First-principles data

## Ni2Co3Si10 in C2/m, uniaxial strain ε = -3% along [100]
PET-OMat-S (machine-learned potential) results
volume: 13 Å³/atom

## VRb3Se4 in I-42m
PET-OMat-S (machine-learned potential) results
volume: 45 Å³/atom

## VNb in Cmmm, (010) in-plane biaxial strain of +2.4%
LAK results
volume: 17 Å³/atom

## AlGaIn4As6 in P3m1
DFT (r2SCAN) results
volume: 27 Å³/atom

## Zn3Ge in I4/mmm
DFT (r2SCAN) results
volume: 16 Å³/atom

## AgCuAl2S4 in I-4
DFT-PBE results
volume: 20 Å³/atom

## MoTi2HfO8 in Cmmm
DFT-PBEsol results
volume: 11 Å³/atom

## Na2IrO3 in C2/m
SevenNet-0 (machine-learned potential) results
volume: 12 Å³/atom

## Ti3CN2 in P-3m1, (11-20) in-plane biaxial strain of +0.5%
DFT-PBE results
volume: 10 Å³/atom

## Pb3BeS3Se in R3m
PET-OMAD-S (machine-learned potential) results
volume: 27 Å³/atom

## rock-salt yttrium nitride in Fm-3m, uniaxial strain ε = -0.8% along [110]
PET-OMat-S+D3(BJ) (machine-learned potential) results
volume: 14 Å³/atom
measured: unstrained YN (Fm-3m): volume 14.65 Å³/atom (diffraction)

## w-aluminum nitride
DFT (r2SCAN) results
volume: 10 Å³/atom
measured: volume 10.43 Å³/atom (diffraction)

## rock-salt BaSe in Fm-3m, at 2 GPa
DFT-PBEsol results
volume: 34 Å³/atom
measured: BaSe (Fm-3m) at ambient pressure: volume 35.94 Å³/atom (diffraction)

## ordered Sc0.5In0.5N in P4/mmm
rSCAN results
volume: 12 Å³/atom

## Ta5WN3 in Cm, -3% biaxial strain in the (100) plane
PET-OMAD-S (machine-learned potential) results
volume: 12 Å³/atom

## SrLuCuS3 in Cmcm, +1.5% biaxial strain in the (001) plane
DFT (r2SCAN) results
volume: 22 Å³/atom
measured: unstrained SrLuCuS3 (Cmcm): volume 21.15 Å³/atom (298 K, diffraction)